compound & symmetry & case & experimental value & method & remark & result \\
\hline
HfTi3S8 & R-3m & - & - & MACE-MPA-0 (machine-learned potential) & - & elastic Debye temperature 319.1 K \\
orthorhombic N2OTaY & Pmc21 & - & - & SevenNet-l3i5 (machine-learned potential) & - & energy of formation -1.96 eV/atom \\
AlN & F-43m & - & a = 4.37 Å (zincblende) & DFT (r2SCAN) & - & lattice constant a 4.370 Å \\
cubic Fe13Ge3 & Pm-3m & Ir(Fe) (site 2 of 4), 1 in 26 & - & DFT (r2SCAN) & - & lattice constant a 5.787 Å; mean distance from the doped site to its 8 nearest neighbours 2.517 Å; change in volume per atom 1.103 % \\
hexagonal CSi3 & P-6m2 & - & - & BEEF-vdW & - & density of states within about 0.4 eV of the Fermi level 0.128 states/eV per atom \\
monoclinic BiIn3Sn & P21/m & - & - & DFT (PBEsol) & - & lowest optical phonon at the zone centre (negative if imaginary) 22.30 cm⁻¹ \\
rhombohedral O2PtRh & R-3m & - & - & hybrid DFT (HSE06) & - & density of states within about 0.4 eV of the Fermi level 0.072 states/eV per atom \\
W4SnS10 & Cm & - & - & r2SCAN+D3(BJ) & - & volume 19.0 Å³/atom \\
Hg3S2Te & Cc & (010) surface, 13.0 Å film & - & MS-PBEl & - & electron affinity 4.70 eV \\
tetragonal Bi2O2Se & I4/mmm & Zn(Bi), 1 in 10 & - & hybrid DFT (HSE06) & doubtful: a hybrid seldom loses a moment, so this one has probably kept a false state from its start & computed widest gap near the Fermi level 1.371 eV; computed gap between filled and empty levels 0.000 eV; net spin moment of the cell 0.000 μB; largest spin moment on one atom 0.000 μB \\
pseudobrookite-type Al2O5Ti & - & - & - & LAK & - & computed band gap 3.63 eV \\
cubic Ga3Y (111) surface & Pm-3m & 12.2 Å film & - & DFT (r2SCAN) & - & work function 3.90 eV \\
hexagonal Ge6MgNi6 (10-11) surface & P6/mmm & 11.4 Å film & - & DFT (LDA) & - & work function 3.93 eV \\
LaCuRhGe2 & I-4m2 & (100) surface, 4.2 Å film & - & DFT (PBEsol) & - & surface energy 1.27 J/m2 \\
orthorhombic ordered FeCoPd2As0.5P1.5 & Fmm2 & - & - & DFT (r2SCAN) & - & bulk modulus 183 GPa \\
tetragonal Al4V5 (110) surface & I4/mmm & 6.1 Å film & - & hybrid DFT (HSE06) & - & density of states within about 0.2 eV of the Fermi level 0.546 states/eV per atom \\
orthorhombic Cu2GeS3 & Cmc21 & - & Cu2GeS3 (Cc): band gap = 1.65 eV (powder, 295 K, quantum-efficiency edge) & DFT (PBEsol) & - & computed band gap 0.35 eV \\
tetragonal F4Fr2Ni & I4/mmm & - & - & hybrid DFT (HSE06) & - & density 5.245 g/cm³; mean distance to the nearest neighbour 2.209 Å; lattice constant a 6.691 Å; lattice constant c 8.213 Å; mean distance from F to its nearest neighbour 1.821 Å \\
orthorhombic PtSi & Pnma & Zr substituting for Pt, 12.5% Zr & - & DFT (r2SCAN) & - & density of states within about 0.4 eV of the Fermi level 0.356 states/eV per atom \\
tetragonal Ge3Si2Sn & P-4m2 & V(Si)× (site 1 of 2), 24-atom cell & - & DFT (r2SCAN) & - & computed gap between filled and empty levels 0.000 eV \\
monoclinic CoNbRu5Ta3 & Cm & - & - & hybrid DFT (HSE06) & - & computed band gap 0.00 eV \\
hexagonal AlC2Ta3 & P63/mmc & Pt(Al), 1 in 8 & - & BEEF-vdW & - & density of states within about 0.4 eV of the Fermi level 0.341 states/eV per atom \\
tetragonal MgPdTi & P4/nmm & Nb(Ti), 1 in 8 & - & r2SCAN+D3(BJ) & - & density of states within about 0.4 eV of the Fermi level 0.501 states/eV per atom \\
tetragonal ordered In0.8Al0.2P0.6Sb0.4 (100) surface & I-4m2 & 4.3 Å film & - & hybrid DFT (HSE06) & - & electron affinity 3.56 eV \\